Computed values

* Bi2S3, 2D sheet: HSE ionization potential (IP) 6.84 eV
* PtNi4CuAl6 in Pm, [010] axis strained uniaxially by +0.5%: GGA-PBEsol volume 12.4 Å^3/atom
* Ni2AsSb in P-6m2, [11-20] axis strained uniaxially by +3%: GGA-PBEsol unit-cell parameter c 4.979 Å, mass density 8.393 g/cc, average nearest-neighbour interatomic distance 2.449 Å, shortest As–X distance (X in the first shell) 2.478 Å, distance from arsenic to the furthest atom in its first coordination sphere 2.507 Å, avg. transverse strain εT -1.000 %
* YSc2AlN4 in C2: LAK calculated electronic band gap 0.94 eV
* Mo in P63/mmc: PET-OMAD-S (machine-learned potential) volume 15.6 Å^3/atom [experiment: Mo (Im-3m): volume 15.58 Å³/atom (diffraction)]
* tetragonal SiS2, +1.5% (001) biaxial strain: PET-OMat-S (machine-learned potential) total energy per atom referenced to zero strain 0.697 meV/atom, direction-averaged in-plane stress σip (positive for tension) 0.326 GPa
* LaTaFe4Si4 in C2/m: GGA-PBE ΔEf -0.43 eV atom⁻¹
* LuPtNiSi2 in I4mm: DFT-LDA volume 15.2 Å^3/atom
* Mg3Zn5O8 in C2: rigid-ion Morse (force field) volume 12.3 Å^3/atom
* antiperovskite Sr3SnO in Pm-3m: r²SCAN ΔEf -1.70 eV atom⁻¹
* InTaCl8 in P2: HSE03 calculated minimum vertical band gap 3.583 eV
* Ga2AlN3 in P3m1, -1.6% (10-10) biaxial strain: GGA-PBEsol total energy per atom referenced to zero strain 7.206 meV/atom, direction-averaged in-plane stress σip (positive for tension) -6.479 GPa
* AuAg in P-6m2: WC mean Fermi velocity ⟨vF⟩ 12.76 10⁵ m/s, energy relative to the CuPt-type phase 9.32 meV/atom
* TiSiC2 in P63mc: rev-vdW-DF2 volume 11.7 Å^3/atom
* CoNiRu in Imm2: GGA-PBEsol mass density 10.78 g/cc, average nearest-neighbour interatomic distance 2.479 Å, length of lattice vector a 2.554 Å, lattice constant b 3.529 Å, unit-cell parameter c 7.472 Å, average distance from the Ru site to its 12 nearest neighbors 2.513 Å
* SrZn2Ge2 in I4/mmm: GGA-PBEsol calculated electronic band gap 0.00 eV [experiment: band gap 0 eV (metallic, no gap)]